Simulation summary

compound, symmetry, system, functional, remark, result, expt.
B2 ScRu, -, ε_biax = +0.5% in the (001) plane, DFT-PBE, -, volume 17 Å³ per atom, unstrained ScRu (Pm-3m): volume 16.43 Å³/atom (diffraction)
GaAlAs2, I-42d, with the lattice vectors of GaAlP2, vdW-DF-cx, -, calculated smallest direct gap 1.310 eV, -
rock-salt boron nitride, -, -, DFT-PBEsol, -, density 3.899 g/cm³; mean distance to the nearest neighbour 1.742 Å; lattice constant a 3.484 Å; shortest distance from B to another atom 1.742 Å, BN (amorphous): density 2.28 g/cm³ (296 K)
2H-AlAuO2, -, -, DFT-HSE06, -, calculated smallest direct gap 2.702 eV, -
elemental chromium, Im-3m, at 8 GPa, DFT-PBEsol, -, density of states within about 0.2 eV of the Fermi level 0.671 states/eV per atom; mean Fermi velocity 5.536 10⁵ m/s; shear modulus (Hill average) 138.8 GPa; Young's modulus (Hill average) 363.5 GPa; elastic constant C11 580.3 GPa; elastic constant C12 187.5 GPa, "Cr (Im-3m) at ambient pressure: shear modulus 115 GPa (handbook value), C11 350 GPa (single crystal, 293 K); Cr (bcc, Im-3m) at ambient pressure: Young's modulus 279 GPa, C12 67.8 GPa (single crystal, 298 K)"
sodium zinc antimonide, P4/nmm, at 1 GPa, PBE+SOC, -, density of states within about 0.2 eV of the Fermi level 0.091 states/eV per atom, -
IrAl3, P6_3/mmc, ε_biax = -4.5% in the (0001) plane, SevenNet-l3i5 (machine-learned potential), -, volume 15 Å³ per atom, -
TiWAl2, P4/mmm, -, DFT-PBEsol, without LO-TO splitting, highest zone-center phonon frequency 314 cm⁻¹, -
α-titanium, P6_3/mmc, at 6 GPa, GFN1-xTB (tight binding), -, volume 18 Å³ per atom, Ti (P63/mmc) at ambient pressure: volume 17.66 Å³/atom (diffraction)
Na2HF, P4/mmm, -, DFT-PBEsol, -, transverse speed of sound in a polycrystal 3.469 km/s; elastic Debye temperature 486.4 K, -
ZnAl2S4, Fd-3m, -, DFT-PBEsol, -, lowest optical phonon at the zone centre (negative if imaginary) 121.6 cm⁻¹; mean lattice thermal conductivity at 300 K 12.35 W/(m K); mean lattice thermal conductivity at 300 K with a single isotope of each element 12.52 W/(m K), -
fcc aluminium, -, under uniaxial strain of -0.5% in the [110] direction, DFT-PBEsol, -, electron-phonon coupling constant λ 0.404; electrons' mean free path at 300 K 23.27 nm, unstrained Al (Fm-3m): electron–phonon coupling constant 0.4
PtCu2Al, Fm-3m, -, DFT-PBEsol, without LO-TO splitting, highest zone-center phonon frequency 260 cm⁻¹, -
AgCu2Sb, P-6m2, -, DFT-PBE, -, formation energy 0.2 eV per atom, -
indium oxide fluoride, R-3m, -, DFT-PBEsol, -, lowest optical phonon at the zone centre (negative if imaginary) 111.8 cm⁻¹, -
ScC2, P6/mmm, -, DFT-r2SCAN, -, volume 8 Å³ per atom, -